At the PBE level, C14 YMg2 (P63/mmc) shows a calculated energy band gap of 0.0 eV. According to r2SCAN, Ba1 Co4 P4 Y1 (#123) has a ρ of 6.12 g cm⁻³, a decomposition energy (negative if stable) of 15 meV atom⁻¹, a cohesive energy (E_coh) of 4.79 eV/atom and a Fermi-level density of states of 0.45 per eV per atom. At the r2SCAN level, Sr2MnGe2O6N (P-421m) shows a cell volume per atom of 15 Å^3/atom. According to r2SCAN, As1 Te3 Zr4 (#187) has a magnetic moment of 0.1 μB/atom. At the r2SCAN level, Ag1 F3 Ni1 (#140) shows a ρ of 6.19 g cm⁻³, a decomposition energy (negative if stable) of -9 meV atom⁻¹ and a cohesive energy (E_coh) of 3.87 eV/atom. At the r2SCAN level, Rh2OsO6 (P42/mnm) shows a magnetic moment of 0.0 μB/atom. According to the filling of voids (a learned potential's choice of filling), GdCrO4 (I41/a) (element: Li) has a lithium atoms accommodated per host formula unit of 2. According to r2SCAN, Tl2CdO4 (Fd-3m) has a magnetic moment of 0.0 μB/atom. According to r2SCAN, Ho2 Ni1 Pt7 (#139) has a formation energy of -0.9 eV/atom. According to PBE, O5 Pb1 Si2 (#31) has a cell volume per atom of 16 Å^3/atom. At the r2SCAN level, MnCu2Zn (P4/mmm) shows a maximum local magnetic moment of 3.85 Bohr magnetons, a Js of 0.00 T, an abs(P(EF)) of 0.0 % and an energetic preference for ferromagnetism over the lowest-lying alternative ordering of -143 meV per magnetic atom. At the HSE06 with spin-orbit coupling level, sodium bismuth tungstate (#82) shows a calculated energy band gap of 3.7 eV. In experiments on NaBiW2O8 (alloy, I41/a), the band gap is 3.6 eV (10 K, optical transmission).